{"formula": "La2Lu2Te2SeS", "sg": "P2/m", "xc": "DFT-LDA", "remark": "doubtful: it includes the strain energy of another functional's geometry", "enthalpy of formation [eV/atom]": -1.63}
{"formula": "Bi2S3(0001) slab", "sg": "R-3c", "case": "12.4 Å film", "xc": "WC", "calculated band-gap energy [eV]": 1.25, "measured": "bulk Bi2S3 (orthorhombic, Pnma): band gap = 1.3 eV"}
{"formula": "Pt3Se4", "sg": "R-3m", "case": "P substituting for Se (site 2 of 2), 1 in 16", "xc": "HSE06 hybrid DFT", "remark": "doubtful: it includes the strain energy of another functional's geometry", "substitution energy [eV]": -0.19}
{"formula": "ordered Sr0.5Ca1.5Zn", "sg": "P4/mmm", "xc": "PET-OMAD-S (machine-learned potential)", "elastic stiffness coefficient c44 [GPa]": 16.77, "VRH Poisson's ratio": 0.218, "longitudinal wave speed c_L in a polycrystal [km s⁻¹]": 3.858, "polycrystalline transverse sound velocity [km s⁻¹]": 2.317, "Debye temperature (elastic) [K]": 244.3}
{"formula": "Ta3V8Au", "sg": "P3m1", "case": "neutral Ta vacancy (next to 1 Au, 3 Ta and 12 V), 36-atom cell", "xc": "LAK", "DOS near E_F (about ±0.4 eV) [states/eV per atom]": 0.962}
{"formula": "La3Co", "sg": "Pnma", "case": "(100) surface, 6.9 Å film", "xc": "HSE06 hybrid DFT", "workfunction [eV]": 2.70}
{"formula": "SrZr2Pt2", "sg": "I4/mmm", "case": "neutral interstitial Sr, 25-atom cell", "xc": "r2SCAN meta-GGA", "remark": "doubtful: the average over energy may be far from the value at the Fermi level itself, and can even change the other way", "DOS near E_F (about ±0.4 eV) [states/eV per atom]": 0.560}
{"formula": "SrRuNiO6", "sg": "P312", "xc": "TASK", "total magnetic moment per atom [μB per atom]": 0.22}
{"formula": "ZrAuZn2", "sg": "F-43m", "case": "Ni substituting for Zn (next to 4 Au and 4 Zn), 1 in 16", "xc": "AM05", "DOS near E_F (about ±0.4 eV) [states/eV per atom]": 0.299}
{"formula": "AgBiF4", "sg": "P4/mmm", "xc": "PET-MAD-S 1.6 (machine-learned potential)", "remark": "without LO-TO splitting", "highest phonon wavenumber at q = 0 (without LO–TO splitting) [1/cm]": 376}
{"formula": "MnSeF", "sg": "P3m1", "case": "sheet, 2 layers", "xc": "rVV10", "total magnetic moment per atom [μB per atom]": 1.33}
{"formula": "Li2SrSiO4", "sg": "I-42m", "case": "neutral Li monovacancy, 32-atom cell", "xc": "r²SCAN-L", "calculated largest gap near E_F [eV]": 5.508, "calculated gap between the highest occupied and lowest unoccupied levels [eV]": 0.000}
{"formula": "Ca2SnSe4", "sg": "Pbam", "xc": "r2SCAN meta-GGA", "effective mass of electrons [m_0]": 0.30}
{"formula": "Bi3AsS3(010) slab", "sg": "P2_1/m", "case": "6.2 Å film", "xc": "HSE06 hybrid DFT", "⟨d_NN⟩ [angstrom]": 2.607, "distance between the top and bottom atomic planes of the slab [angstrom]": 4.127, "separation of the closest pair of atoms [angstrom]": 2.360}
{"formula": "MgZnNa4Si2Se8", "sg": "Amm2", "xc": "r2SCAN meta-GGA", "enthalpy of formation [eV/atom]": -0.97}
{"formula": "In8PAs3Sb4", "sg": "Cm", "case": "Ge substituting for Sb (site 2 of 4), 1 in 12", "xc": "DFT (PBEsol)", "calculated gap between the highest occupied and lowest unoccupied levels [eV]": 0.000}
{"formula": "Ba4La4Sb3As", "sg": "Amm2", "xc": "DFT (PBEsol)", "remark": "doubtful: it relaxed to a cell whose proportions differ from the given one's by over 8%", "incompressibility [GPa]": 35}
{"formula": "Mg2CdZn2Te5(100) slab", "sg": "I-4m2", "case": "8.9 Å film", "xc": "HSE06 hybrid DFT", "EA [eV]": 3.28}
{"formula": "TaSn2S2Se4", "sg": "P3m1", "case": "N substituting for S (next to 3 Ta), 1 in 8", "xc": "r²SCAN+D3(BJ)", "substitution energy [eV]": 0.69}
{"formula": "La2Pd6Zn", "sg": "P-3m1", "xc": "r2SCAN meta-GGA", "enthalpy of formation [eV/atom]": -0.81}
{"formula": "Sc4Ru3Co", "sg": "I4/mmm", "case": "(100) surface, 8.9 Å film", "xc": "HSE06 hybrid DFT", "workfunction [eV]": 3.83}
{"formula": "RhPt3(11-20) slab", "sg": "R-3m", "case": "4.1 Å film", "xc": "DFT (PBEsol)", "surface energy σ [J/m2]": 2.50}
{"formula": "ZrNiCuAl", "sg": "P-6m2", "case": "Hf substituting for Zr (8-fold site), 1 in 8", "xc": "DFT (PBEsol)", "substitution energy [eV]": 0.05}
{"formula": "Sr2AsI", "case": "(11-20) film, about 9 Å thick (on the ordered crystal's own axes), with P for the outermost As", "xc": "DFT (PBEsol)", "⟨d_NN⟩ [angstrom]": 3.005, "distance between the outermost atomic planes [angstrom]": 6.695, "distance from a substituent to the closest unsubstituted atom of the slab [angstrom]": 2.867}